Relaxed structures from a DFT study of Ir on Si's site in Si2ON2 (Cmc21)

They can include metastable forms and reference structures, such as a clean host or a free molecule. Learned potentials proposed many of the starting structures, and made any amorphous part.

A periodic cell (IrN32O16Si31, charge +3, net moment 2 μB), relaxed in DD-RSH-CAM with forces of up to 0.22 eV/Å left:
80
Lattice="8.8846 -5.5009 0 -8.8846 -5.5009 0 0 -5.5009 -9.712" pbc="T T T"
Si -1.562 -10.211 -9.703
O -0.245 -15.12 -9.499
O 4.487 -12.694 -9.527
O -4.481 -12.57 -9.526
O 0.01 -9.936 -9.484
N -2.637 -14.417 -8.932
N 2.577 -14.42 -8.91
N -6.861 -11.679 -8.935
N -1.981 -11.691 -8.934
N 1.989 -11.699 -8.946
N 6.894 -11.671 -8.949
N -2.432 -8.943 -8.94
N 2.462 -8.943 -8.95
Si -1.566 -11.839 -7.273
Si 1.568 -11.833 -7.274
Si -2.793 -9.085 -7.273
Si 2.856 -9.091 -7.271
Si -1.605 -6.305 -7.282
Si 5.973 -9.056 -7.241
O 0.001 -6.554 -7.182
Si 1.563 -6.332 -7.176
O 0.011 -12.147 -7.094
O -4.384 -9.382 -7.076
Si -5.928 -9.081 -7.147
O 4.408 -9.345 -7.013
N -2.473 -13.073 -6.503
N 2.497 -13.078 -6.522
N -6.896 -10.325 -6.517
N -1.922 -10.337 -6.507
N 1.951 -10.334 -6.522
N 6.893 -10.321 -6.524
N -2.44 -7.583 -6.517
N 2.47 -7.58 -6.514
Si 1.563 -10.179 -4.863
Si -5.985 -7.431 -4.855
Si -2.848 -7.432 -4.856
Si 2.899 -7.415 -4.854
Si -1.586 -4.686 -4.859
Si -1.56 -10.18 -4.841
Si 6.038 -7.429 -4.839
Si 1.554 -4.676 -4.838
O -0.006 -4.421 -4.667
O 0.013 -9.903 -4.593
O -4.427 -7.168 -4.646
O 4.458 -7.159 -4.616
N -1.95 -11.679 -4.078
N 1.979 -11.686 -4.103
N -6.434 -8.922 -4.102
N -2.467 -8.928 -4.092
N 2.49 -8.929 -4.11
N 6.434 -8.928 -4.087
N -1.972 -6.176 -4.091
N 1.976 -6.178 -4.099
Si 2.993 -8.999 -2.506
Si -7.343 -6.432 -2.5
Si 2.854 -3.622 -2.456
Si -2.9 -9.048 -2.447
Si -1.58 -6.338 -2.431
Si 1.539 -6.342 -2.449
Si 7.276 -6.299 -2.417
Si -2.793 -3.585 -2.427
O -4.47 -9.313 -2.215
O 4.499 -9.338 -2.19
O -0.008 -6.648 -2.219
O 0.001 -11.921 -2.129
N 2.128 -10.385 -1.712
N -2.079 -10.334 -1.658
N -6.475 -7.623 -1.671
N -2.488 -7.576 -1.655
N 2.445 -7.617 -1.657
N 6.481 -7.601 -1.652
N 1.977 -4.868 -1.666
N -1.946 -4.846 -1.653
Si 2.938 -7.325 -0.051
Si 2.918 -2.039 -0.061
Ir 1.448 -10.092 -0.041
Si -2.893 -7.401 0
Si 1.557 -4.705 -0.01
Si 7.055 -4.667 -0.001
Si -2.809 -1.97 -0.001

A periodic cell (IrN32O16Si31, charge +2, net moment 1 μB), relaxed in DD-RSH-CAM with forces of up to 0.22 eV/Å left:
80
Lattice="8.8846 -5.5009 0 -8.8846 -5.5009 0 0 -5.5009 -9.712" pbc="T T T"
Si -1.564 -10.201 -9.708
Ir -7.416 -10.081 -9.655
O 4.508 -12.613 -9.557
O -0.238 -15.115 -9.508
O -4.467 -12.58 -9.548
O 0.011 -9.935 -9.491
N -6.9 -11.721 -8.955
N 6.92 -11.668 -8.951
N -2.632 -14.417 -8.939
N 2.637 -14.377 -8.914
N -1.98 -11.686 -8.94
N 2.004 -11.685 -8.946
N -2.441 -8.932 -8.942
N 2.473 -8.936 -8.948
Si -1.564 -11.832 -7.281
Si 1.575 -11.83 -7.282
Si -2.808 -9.074 -7.274
Si 2.852 -9.086 -7.272
Si 5.971 -9.055 -7.251
Si -1.596 -6.3 -7.278
Si -5.938 -9.067 -7.186
Si 1.561 -6.337 -7.224
O 0.012 -12.138 -7.102
O -0.008 -6.554 -7.113
O -4.386 -9.363 -7.038
O 4.409 -9.34 -7.006
N -2.474 -13.068 -6.513
N 2.49 -13.071 -6.513
N -6.896 -10.326 -6.537
N -1.924 -10.328 -6.516
N 1.952 -10.333 -6.519
N 6.888 -10.314 -6.526
N -2.451 -7.571 -6.52
N 2.455 -7.584 -6.517
Si 1.568 -10.181 -4.859
Si -5.995 -7.432 -4.851
Si -2.855 -7.426 -4.858
Si 2.883 -7.422 -4.86
Si -1.584 -4.68 -4.863
Si 1.561 -4.681 -4.857
Si -1.561 -10.179 -4.849
Si 6.028 -7.427 -4.849
O -0.004 -4.419 -4.679
O 0.011 -9.911 -4.601
O -4.433 -7.167 -4.639
O 4.448 -7.165 -4.634
N -1.964 -11.675 -4.088
N 1.982 -11.68 -4.091
N -6.434 -8.926 -4.105
N -2.46 -8.923 -4.1
N 2.479 -8.928 -4.097
N 6.432 -8.923 -4.09
N -1.978 -6.169 -4.093
N 1.979 -6.177 -4.101
Si -2.895 -9.051 -2.454
Si 2.955 -9.012 -2.477
Si -7.33 -6.41 -2.473
Si 2.855 -3.612 -2.455
Si -1.579 -6.332 -2.434
Si 1.551 -6.331 -2.445
Si 7.285 -6.303 -2.428
Si -2.812 -3.58 -2.43
O -0.002 -11.949 -2.16
O -4.464 -9.321 -2.234
O 4.482 -9.33 -2.197
O -0.005 -6.625 -2.23
N 2.088 -10.38 -1.673
N -2.073 -10.336 -1.666
N -6.46 -7.619 -1.677
N -2.477 -7.579 -1.664
N 2.449 -7.601 -1.657
N 6.481 -7.599 -1.661
N 1.979 -4.856 -1.666
N -1.957 -4.841 -1.658
Si -2.891 -7.401 -0.01
Si 2.953 -7.34 -0.04
Si 1.572 -4.696 -0.006
Si 7.077 -4.662 -0.008
Si -2.807 -1.951 -0.009
Si 2.903 -2.001 -0.049
